DFT results

DD-r²SCANH run on monoclinic C5FeO5 in C2/c, external pressure of 6 GPa finished: computed band gap E_g = 6.1 eV
PET-OMat-S (machine-learned potential) run on Ti3Sn in Pm-3m, on the lattice of Sc3Sn finished: Hill-averaged shear modulus G_H = 17.25 GPa, Hill-averaged Young's modulus = 41.87 GPa, elastic stiffness coefficient c11 = 37.02 GPa, elastic stiffness coefficient c12 = 18.02 GPa, elastic stiffness coefficient c44 = 25.72 GPa, ν (Hill average) = 0.213
hybrid DFT (HSE06) run on tetragonal Pt4Si3Sr2 in I-4m2 finished: density of states within about 0.2 eV of the Fermi energy = 0.404 states/eV per atom
DFT (PBEsol) run on rhombohedral F3Ir in R-3c finished: volume per atom = 12 Å^3/atom; vs lab value: volume 12.13 Å³/atom (diffraction)
r²SCAN+D3(BJ) run on tellurite (O2Te), external pressure of 2 GPa finished: hole effective mass (harmonic mean over directions) = 0.789 m₀
SevenNet-l3i5 (machine-learned potential) run on trigonal AsO6SbSr in P-31m finished: Hill-averaged shear modulus G_H = 47.21 GPa, Hill-averaged Young's modulus = 121.7 GPa, highest phonon frequency at q = 0 for the cell used in the calculation = 697.1 cm⁻¹, energy relative to the ordered P312 structure = 23.28 meV per atom, ν (Hill average) = 0.289, longitudinal wave velocity of the polycrystalline aggregate = 5.636 km/s
mTASK run on ScTe in P63/mmc finished: density of states within about 0.2 eV of the Fermi energy = 0.550 states/eV per atom
DFT (r2SCAN) run on tetragonal IrOs3Ta12 in I4/mmm finished: volume per atom = 17 Å^3/atom
MS-PBEl run on Ba2Mo2PO5 in P4/mmm finished: density of states within about 0.2 eV of the Fermi energy = 0.261 states/eV per atom
hybrid DFT (HSE06) run on monoclinic Cs2S3Si in C2/m, +1% axial strain in the [100] direction finished: volume per atom = 35 Å^3/atom
r²SCAN-L run on monoclinic C8H7SbO2 in P21 finished: computed min. direct gap = 2.265 eV
DFT (LDA) run on VSe in Cmcm finished: max. atomic spin moment m_s = 2.510 μB
r²SCAN+D3(BJ) run on trigonal Hf2Pt2S3Se5 in P3m1, -2% axial strain in the [1-100] direction finished: computed band gap E_g = 0.4 eV
rVV10 run on triclinic C3H6N8 in P-1, external pressure of 1 GPa (remark: doubtful) finished: hole effective mass (harmonic mean over directions) = 2.708 m₀
MACE-MPA-0 (machine-learned potential) run on FeCo2Pt in P4/mmm finished: Hill-averaged shear modulus G_H = 94.22 GPa, Hill-averaged Young's modulus = 244.6 GPa, elastic stiffness coefficient c11 = 274.4 GPa, elastic stiffness coefficient c12 = 161.4 GPa, elastic stiffness coefficient c13 = 160.8 GPa, elastic stiffness coefficient c33 = 304.1 GPa
r²SCAN+rVV10 run on trigonal C6Ge2Si5Sn3 in P3m1, (0001)-plane biaxial strain: +0.8% finished: density of states within about 0.4 eV of the Fermi energy = 0.107 states/eV per atom, energy relative to the unstrained structure = 1.642 meV per atom, ⟨σ_∥⟩ (tension positive) = 2.376 GPa